DFT results

In experiments on unstrained Ni3TeO6 (R3), the ordered moment is 2.03 μB (for Ni, neutron powder diffraction). At the SCAN level, Ni₃TeO₆ (R3) (-3% (0001) biaxial strain) shows a largest spin moment on one atom of 1.666 μB.